Q: What does r2SCAN+U give for O$_4$Ti$_2$V (Fdd2)?
A: The density ρ is 4.71 g/cc and the E$_{hull}$ (compound itself excluded from the hull) is 49 meV per atom.

Task: estimate the PBEsol+DMFT at 600 K result for HfO$_6$V$_2$ (Pbcn) (double counting: following, bands: pbesol, kelvin: 600).
Answer: magnetic-ion character at the poorer band edge in DMFT, set to 0 if gapless or if a wide band determines the gap 85 %

Q: What does DFT-PBEsol give for Ge$_3$Hf$_5$ (P6$_3$/mcm)?
A: The formation energy from the elements is -0.7 eV atom⁻¹.

Q: What does DFT-HSE06 give for scheelite-type DyNbO$_4$ (remark: 4f levels left out)?
A: The computed bandgap energy is 5.5 eV.
Experimentally, DyNbO4 (monoclinic fergusonite, C2/c) has a band gap of 4.9 eV (powder, 300 K, diffuse reflectance).

Q: What does DFT-HSE06 give for CuKSe$_2$ (Pmmm)?
A: The computed bandgap energy is 0.0 eV.

Q: What does r2SCAN, harmonic give for chalcopyrite-type CuN$_2$P?
A: The r2SCAN frequency of the lowest optical mode at Γ (negative values denote imaginary frequencies) is 116 cm⁻¹, the highest optical phonon frequency at the Gamma point calculated with r2SCAN without LO/TO splitting is 1016 cm⁻¹, the DFT (r2SCAN) frequency of the lowest-lying period-doubling lattice mode (imaginary taken as negative) is 97 cm⁻¹, the r2SCAN imaginary soft-mode frequency (most negative value, 0 if none) is 0 cm⁻¹, the maximum phonon frequency (r2SCAN) is 1113 cm⁻¹ and the phonon DOS centroid (r2SCAN) is 493 cm⁻¹.

Task: estimate the r2SCAN+rVV10 result for AsScTe (1 0 1) (Pnma).
Answer: surface energy per unit area 0.7 J m⁻²

Q: What does DFT-r2SCAN give for CaF$_4$Mg (P2/c)?
A: The volume is 12 A^3/atom.

Task: estimate the r2SCAN+rVV10 result for I$_4$NaSb (P2/c).
Answer: formation energy from the elements -0.7 eV atom⁻¹

Q: What does DFT-r2SCAN give for AuS$_2$Ta (P-6m2)?
A: The formation energy from the elements is -0.9 eV atom⁻¹.

Q: What does r2SCAN+rVV10 give for the rubidium erbium fluoride Rb3ErF6 (#225)?
A: The density ρ is 4.23 g/cc and the E$_{hull}$ (compound itself excluded from the hull) is 72 meV per atom.

Q: What does DFT-r2SCAN give for the (100) surface of SrNiO3 (Pm-3m)?
A: The surface energy per unit area is 1.0 J m⁻².